Calculated properties

B20 PtAl in P213, +1.6% biaxial strain in the (111) plane / DFT (PBEsol) / lowest Γ-point phonon frequency excluding acoustic modes (imaginary reported as negative): 92.67 cm⁻¹
ZrHf2S2Se4 in P-3m1 / optB88-vdW (remark: without LO-TO splitting) / highest-frequency Γ mode without LO–TO splitting: 302 cm⁻¹
BaCdOS in P63mc / r2SCAN+D3(BJ)-ATM / static dielectric constant κ: 10.7
rubidium magnesium chloride in No. 221, +1% biaxial strain in the (110) plane / HSE06 hybrid DFT / atomic volume: 25.7 Å³/atom [observed: unstrained RbMgCl3 (P63/mmc): volume 25.54 Å³/atom (diffraction)]
alpha-ZnP2 in P43212, -2.25% uniaxial strain along [001] / HISS / theoretical band gap: 2.38 eV [observed: unstrained ZnP2 (P43212): band gap 2.1 eV (single crystal, indirect gap)]
B1 Ga1 P4 Y2 in No. 6, on the lattice of GaIn2BP4 / DFT (PBEsol) (remark: doubtful: this method may have relaxed the cell to another structure than the given one; without LO-TO splitting) / highest-frequency Γ mode without LO–TO splitting: 573 cm⁻¹
MgGeAs2 in I-42d, at 2 GPa / r2SCAN meta-GGA / unit cell dimension a: 5.910 Å / cell length c: 10.95 Å / crystal density: 4.287 g/cc / nearest-neighbor distance averaged over all atoms: 2.458 Å / average of the 4 shortest interatomic distances from the Mg site: 2.585 Å
Pb1 S2 Se2 Sn5 Te2 in No. 38 / Hartree-Fock (remark: doubtful: it includes the strain energy of another functional's geometry) / energy relative to the composition-weighted average of Pb<sub>3</sub>SSeTe and Sn<sub>3</sub>SSeTe in their I4mm forms: 5.481 meV/atom
BaN2 in C2/c / r2SCAN meta-GGA / theoretical band gap: 0.00 eV
C1 Ca1 Cs1 F1 O3 in No. 187 / r2SCAN meta-GGA (remark: doubtful) / harmonic mean of the directional hole effective masses: 1.727 m₀
Au1 Ni2 Sn2 in No. 156, at 9 GPa / HSE12 / atomic volume: 15.7 Å³/atom
HfZrPt2Ga4 in Amm2, at 8 GPa / DFT (PBEsol) / atomic volume: 15.7 Å³/atom
Hf1 O6 Pb2 Ti1 in No. 146 / DFT (PBEsol) / theoretical band gap: 2.32 eV
B2 N1 P1 in No. 122, -3.6% biaxial strain in the (001) plane / SOGGA11 / theoretical lowest direct bandgap: 2.605 eV
Ga1 Ir1 Rh1 Ti1 in No. 216 / WC / E<sub>form</sub>: -0.79 eV atom⁻¹
F2 K3 Rb3 Te2 in No. 69 / r2SCAN meta-GGA / average nearest-neighbor distance around K (CN = 2): 2.656 Å
ordered SnSe<sub>0.25</sub>S<sub>0.75</sub> in No. 8 / r2SCAN+rVV10 / average nearest-neighbor distance around S (CN = 3): 2.660 Å / average nearest-neighbor distance around Se (CN = 3): 2.810 Å
carbon ditelluride in No. 205 / DFT-LDA / atomic volume: 30.7 Å³/atom
cadmium diarsenide in No. 98 / r2SCAN meta-GGA / lowest Γ-point phonon frequency excluding acoustic modes (imaginary reported as negative): 51.36 cm⁻¹
BaAg2TiF8 in P2/m, +0.75% biaxial strain in the (100) plane / PET-MAD-S 1.6 (machine-learned potential) / atomic volume: 16.0 Å³/atom
HgTl2PbCl4 in C2/m, -3% biaxial strain in the (100) plane / r2SCAN meta-GGA / atomic volume: 30.7 Å³/atom
Mg1 Ni1 O2 in No. 123 / DFT (PBEsol) (remark: doubtful) / atomic volume: 8.9 Å³/atom
B2 Ga1 In1 N3 Sb1 in No. 8 / HSE06 hybrid DFT / atomic volume: 16.6 Å³/atom
Cu1 Pd1 Zn2 in No. 123 / PET-OMAD-S (machine-learned potential) / atomic volume: 13.1 Å³/atom